Calculations on K6U2Mo4O21 (space group P-1, #2) with DFT (r2SCAN) yield a shear modulus of 11.0 GPa, a Young's modulus of 29.4 GPa, a Poisson ratio of 0.34, a density of 3.94 g/cm³, a hydrostatic bulk modulus of 27.8 GPa and a universal anisotropy index of 4.4.
Calculations on TiNbMn (space group Imma) with DFT (r2SCAN) yield a site moments (Ti) of -0.88 μB, a site moments (Nb) of -0.40 μB and a site moments (Mn) of 2.37 μB.
With DFT (r2SCAN), we obtain for BaZnInSn2 (space group I-4m2, #119) a bulk modulus of 43 GPa.
With r2SCAN shifted to the HSE06 gap, we obtain for Zn2Sc2O5 (space group R3m, #160) an onset of direct absorption at 1 per μm of 4.27 eV, a theoretical onset above band gap of 0.01 eV, an onset of direct absorption at 10 per μm of 5.47 eV, a direct absorption at 589 nm of 0.00 per μm and an efficiency of an ideal solar cell 0.5 μm thick by direct absorption of 0.0 %.
With DFT (r2SCAN), we obtain for YCoGa3 (space group Pm-3m, #221) a magnetisation of 0.047 T and a spin polarisation at Fermi level of -16 %.
Calculations on KNaVSe3 (space group C2/c, #15) with r2SCAN+rVV10 yield a mean field temperature of 119 K, a Curie Weiss temperature of 119 K and a magnon bandwidth of 123 meV.
With DFT (r2SCAN), we obtain for Fe2Zn (space group Cmcm, #63) a permittivity at 633 nm (ε1) of -4.2 and a permittivity at 633 nm (ε2) of 18.
With DFT (r2SCAN), we obtain for dicalcium ruthenate (space group Pbca, #61) a bulk over shear modulus of 2.73, a longitudinal sound speed of 6.71 km/s, a transverse sound speed of 3.33 km/s, a mean sound speed of 3.73 km/s, a Debye temperature of 476 K and a minimum lattice thermal conductivity of 1.4 W/(m K). In experiments on it, the Debye temperature is 400 K (orthorhombic S-Pbca layered perovskite, single crystal, calorimetric, relaxation calorimetry).
Calculations on Lu4Ir7Ge6 (space group Im-3m, #229) with DFT (r2SCAN) yield a shear modulus of 110 GPa, a Young's modulus of 274 GPa, a Poisson ratio of 0.25, a density of 14.6 g/cm³, a hydrostatic bulk modulus of 183 GPa and a universal anisotropy index of 0.01.
With r2SCAN+U, we obtain for AgCoF3 (space group C2/m) a hole mass (along b) of 1.7 m_e and a hole mass (along c) of 4.0 m_e.
Calculations on Cu15Ta3Nb2S20 (space group P-42m) with DFT (r2SCAN) yield a bulk modulus of 43 GPa.
With DFT (r2SCAN), we obtain for K7SrGd2B15O30 (space group R32, #155) a density of 2.82 g/cm³.
With r2SCAN+rVV10, we obtain for C24H22N4O6 (space group P-1) an energy above hull of 239 meV/atom, a cohesive energy of 5.07 eV/atom and a density of 1.53 g/cm³.
With DFT (r2SCAN), we obtain for TlRu2O8 (space group C2/m, #12) an electrons per atom (filled shells, Tl 6s) of 1.8, a band centre from the Fermi level (filled shells, Tl 6s) of -3.80 eV, an electrons per atom (filled shells, Tl 6p) of 0.4, a band centre from the Fermi level (filled shells, Tl 6p) of -5.55 eV, an electrons per atom (filled shells, Ru 4d) of 5.1 and a band centre from the Fermi level (filled shells, Ru 4d) of -7.32 eV.
Calculations on BaMg2Bi2 (space group P-3m1, #164) with r2SCAN+rVV10 yield a hole mass (in the ab plane) of 0.35 m_e and a hole mass (along c) of 0.60 m_e.
With DFT (r2SCAN), we obtain for Sr2PdGa7 (space group P-4m2, #115) a volume of 20.5 Å³ per atom.